We ran PET-OMAD-S (machine-learned potential) on Sb2Ga2P3As (P3m1) and found that its energy of formation is 0.01 eV/atom.
We ran vdW-DF3-opt2 on C18H10Te4 (P-1) (at 3 GPa) and found that its volume is 11.0 Å³/atom.
We ran HSE on AcInOSe2 (#129) and found that its volume is 24.3 Å³/atom.
When NaAg2AlH6 (#225) is calculated with MS-B86bl, the mean electron mass is 0.52 m_e.
We ran GGA-PBEsol on CoInPd4 (Pm) and found that its density is 11.21 g/cm³, its mean distance to the nearest neighbour is 2.645 Å, its lattice constant a is 4.661 Å, its lattice constant b is 2.851 Å, its lattice constant c is 6.686 Å and its β of the conventional cell is 91.08 °.
When ordered Ba0.5Sr0.5Zr0.5Ti0.5O3 (#99) is calculated with HSE, the calculated band gap is 3.30 eV.
When Nb5Cd (#65) is calculated with optB88-vdW, the calculated band gap is 0.00 eV.
We ran HSE06+D3(BJ) on C4H3Cl2NS (P21/c) (at 6 GPa) and found that its lowest optical phonon at the zone centre (negative if imaginary) is 28.53 cm⁻¹.
We ran PET-OMAD-S (machine-learned potential) on Sn2Zn3Se2Te3 (#44) and found that its energy of formation is -0.26 eV/atom.
We ran PET-MAD-S 1.6 (machine-learned potential) on Na2LaInSe4 (P2/m) (remark: without LO-TO splitting) and found that its top optical phonon is 198 cm-1.
When sulfur (S) (#166) is calculated with r²SCAN+D3(BJ) (remark: doubtful), the lattice constant a is 5.629 Å.
We ran GGA-PBEsol on Hf5W2 (#166) (remark: doubtful: the cells may differ in a second way, such as a distortion that only some of them made, so their differences needn't come from the stated change) and found that its elastic constant C33 is 205.3 GPa and its elastic constant C44 is 32.84 GPa.
We ran GGA-PBEsol on FeCo2B4 (#71) (remark: without LO-TO splitting) and found that its top optical phonon is 902 cm-1.
We ran GGA-PBEsol on Mo2Ga2C (#194) (+0.8% [0001] uniaxial strain) and found that its volume is 14.3 Å³/atom.
When W2CoAg (#25) (pressurized to 4 GPa) is calculated with rev-vdW-DF2, the density of states within about 0.2 eV of the Fermi level is 0.817 states/eV per atom and the mean Fermi velocity is 3.303 10⁵ m/s.
When Ga2AlP2As (#139) (in the unit cell of In2AlP2As) is calculated with GGA-PBEsol, the density of states within about 0.2 eV of the Fermi level is 0.569 states/eV per atom.
When ordered GaSe0.5S0.5 (#160) is calculated with LDA (remark: without LO-TO splitting), the top optical phonon is 347 cm-1. Experiment gives GaSe0.5S0.5 (alloy, layered hexagonal, P63/mmc) a highest zone-centre phonon of 340 cm⁻¹ (Raman spectroscopy).
We ran GGA-PBEsol on CaMgMnGa2 (#123) and found that its density is 4.211 g/cm³, its mean distance to the nearest neighbour is 2.517 Å, its lattice constant a is 4.620 Å, its lattice constant c is 4.781 Å and its mean distance from the Mn site to its 6 nearest neighbours is 2.337 Å.
We ran r²SCAN on Co6Al5Si (#65) and found that its net moment is 0.18 μB/atom.
When BaRhSO6 (#149) (strained +1.5% in shear between [0001] and [11-20]) is calculated with PBEsol+DMFT, the largest lasting moment of a d shell in the paramagnet is 0.772 μB and the largest instantaneous moment of a d shell is 1.399 μB.
We ran v2-sregTM on ordered Ti0.5Zr0.5O2 (#12) (+3% [001] uniaxial strain, lateral dimensions fixed) and found that its hole mass (harmonic mean over directions) is 2.337 m_e.
When ErTiSi (P4/nmm) (+2.4% biaxial strain in the (110) plane) is calculated with GGA-PBEsol, the largest spin moment on one atom is 2.570 μB and the mean in-plane stress, positive in tension is 3.411 GPa. In experiments on ErTiSi (P4/nmm), the ordered moment is 8.4 μB (for Er, give or take 0.5, at 2 K, by neutron diffraction, on a powder).
When C18H4Cl4As4S4 (P-1) is calculated with HSE12s+SOC, the calculated smallest direct gap is 1.482 eV.
We ran RS-DDH on KAgC2N2 (R-3m) and found that its calculated smallest direct gap is 6.609 eV and its median energy of the optical transitions is 12.14 eV.
When Fe3PtPdNi7 (#69) is calculated with r²SCAN, the volume is 11.7 Å³/atom.
We ran MACE-MPA-0 (machine-learned potential) on Co2Ni2Cu3 (Imm2) (-0.5% uniaxial strain along [001]) and found that its volume is 11.3 Å³/atom.
We ran LDA on CI3F (Pnma) and found that its calculated smallest direct gap is 1.742 eV.
We ran PET-OMAD-S (machine-learned potential) on V7Ag (#229) and found that its lowest optical phonon at the zone centre (negative if imaginary) is 110.2 cm⁻¹.
We ran GGA-PBEsol on Na2Nb2Se3O (#156) (remark: doubtful) and found that its hole mass (harmonic mean over directions) is 0.934 m_e.
When WIn8 (#139) is calculated with r²SCAN, the energy of formation is 0.33 eV/atom.
When stannite copper cadmium germanium selenide (#121) (+1.2% [110] uniaxial strain) is calculated with GGA-PBEsol, the energy relative to the unstrained cell is 0.612 meV/atom and the uniaxial stress, positive in tension is 0.832 GPa.
When Mo4CoGaS8 (#216) is calculated with BEEF-vdW, the calculated band gap is 0.00 eV.